Computed values

compound	symmetry	system	experiment	theory	E_vac − E_VBM [eV]
BeSnAsP	I212121	(1 1 0) surface plane, outermost layer As, subsurface BeSn, from the bulk band edges	-	DFT (r2SCAN)	5.2
Ba2Cu(PO4)2	C2/m	(1 0 0) surface plane, outermost layer a half layer of Cu, subsurface O, from the bulk band edges	-	hybrid DFT (HSE06)	7.5
Ni3Fe4(PO4)6	P-1	(0 1 0) surface plane, outermost layer a half layer of O, subsurface a half layer of O and FeO, from the bulk band edges	-	hybrid DFT (HSE06)	8.4
Sc2W3O12	Pbcn	(0 1 0) surface plane, outermost layer 4 O, subsurface W and 2 W, from the bulk band edges	-	hybrid DFT (HSE06)	11.0
TcSbO2F8	P21/c	(010) surface, ending in O (out of SbOF2) over F, Tc, half a plane of O2F2, 2 F, 2 F, SbF2 (out of SbOF2) and SbOF2, from the bulk band edges	-	hybrid DFT (HSE06)	10.1
AgFe2Mo3O12	P-1	(0 0 1) surface plane, outermost layer 2 O, subsurface O and FeO, from the bulk band edges	-	r²SCAN+U	5.5
PdSiSe3	C2/m	(2 0 -1) surface plane, outermost layer Se, subsurface Pd, from the bulk band edges	-	r²SCAN+rVV10	5.8
Sb2Se3	C2/m	(201) surface, ending in Se over Se, Sb, Sb and Se, from the bulk band edges	Sb2Se3 (orthorhombic, Pbnm setting, Pnma): ionisation energy = 5.13 eV ((100) face, XPS valence band edge and secondary electron cut-off)	hybrid DFT (HSE06)	5.5
Ca3SeS2	P-3m1	(10-11) surface plane, outermost layer a half layer of Ca, subsurface S, Ca and Se, from the bulk band edges	-	DFT (r2SCAN)	4.6
La2BiCuS5	Pnma	(101) surface, ending in LaS over Bi, from the bulk band edges	-	hybrid DFT (HSE06)	5.5
MgNi2O4	I41/a	(1 1 0) surface plane, outermost layer Mg, subsurface O, from the bulk band edges	-	DFT (r2SCAN)	4.3
CuCdVO4	Cmcm	(1 1 1) surface plane, outermost layer a half layer of Cd, subsurface O, from the bulk band edges	-	DFT (r2SCAN)	5.0